Calculated properties

wurtzite CdS (space group P63mc); PBEsol on HSE06 bands + SOC; electron mobility at 300 K (mean over directions) 385.4 cm²/(V s); electron mobility at 300 K (in the basal plane) 389.1 cm²/(V s); electron mobility at 300 K (along c) 378.0 cm²/(V s); electron mobility at 300 K (in the strained plane, on average) 383.5 cm²/(V s); electron mobility at 300 K (normal to the strained plane) 389.1 cm²/(V s); hole mobility at 300 K (mean over directions) 23.88 cm²/(V s); vs experimental value: electron mobility 250 cm²/(V s) (295 K), electron mobility 265 cm²/(V s) (in the basal plane, 295 K, drift mobility, time of flight), electron mobility 300 cm²/(V s) (hexagonal, 300 K), hole mobility 0.005 m²/(V s) (300 K, pure)
Al4Ge (space group I4/m); HSE06 hybrid DFT; calculated band gap 0.00 eV
La2GeSi (space group Pmc2_1); r2SCAN meta-GGA; calculated band gap 0.00 eV
Ba2SrSeO6 (space group Fm-3m), on the lattice of Ba2CaSeO6; AM05; calculated band gap 2.57 eV
ZnCd3SSe2Te (space group Cm); DFT (PBEsol); longitudinal speed of sound in a polycrystal 3.720 km/s; transverse speed of sound in a polycrystal 1.785 km/s; elastic Debye temperature 199.2 K
RbMgCsF4 (space group I4mm), on the lattice of RbMgTlF4; TASK; calculated smallest direct gap 9.732 eV
HgMg3S2Te2 (space group P3m1); DFT (PBEsol); hole mass (harmonic mean over directions) 0.228 m_e; shear modulus (Hill average) 13.78 GPa; Young's modulus (Hill average) 37.40 GPa; elastic constant C11 66.04 GPa; elastic constant C12 37.17 GPa
Ti2HfRh3 (space group P4/mmm); SevenNet-l3i5 (machine-learned potential); lowest optical phonon at the zone centre (negative if imaginary) -30.15 cm⁻¹
ScRh2Ni (space group P4/mmm); r²SCAN+rVV10; density of states within about 0.2 eV of the Fermi level 0.982 states/eV per atom; mean Fermi velocity 3.635 10⁵ m/s
Ta2WN3 (space group Amm2); DFT (PBEsol); bulk modulus 377 GPa
ZrPd2 (space group I4/mmm); HSE06 hybrid DFT; lowest optical phonon at the zone centre (negative if imaginary) 128.9 cm⁻¹
FeNi3Al4 (space group P4/mmm), -1.2% biaxial strain in the (100) plane; HSE06 hybrid DFT; lowest optical phonon at the zone centre (negative if imaginary) 126.8 cm⁻¹
AuInAt4 (space group I-4); MGGAC; mean electron mass 0.28 m_e
Pb7SnS8 (space group P4/mmm); r2SCAN meta-GGA; lattice constant a 5.961 Å; lattice constant c 11.92 Å; density 7.155 g/cm³; mean distance to the nearest neighbour 2.965 Å
Li2CaI4 (space group C2/m); DFT (PBEsol); lowest optical phonon at the zone centre (negative if imaginary) 32.90 cm⁻¹; mean electronic relative permittivity 3.611; long-wavelength refractive index (mean over directions) 1.900
LaZr3N4 (space group Pm-3m); DFT (PBEsol); lowest optical phonon at the zone centre (negative if imaginary) 86.96 cm⁻¹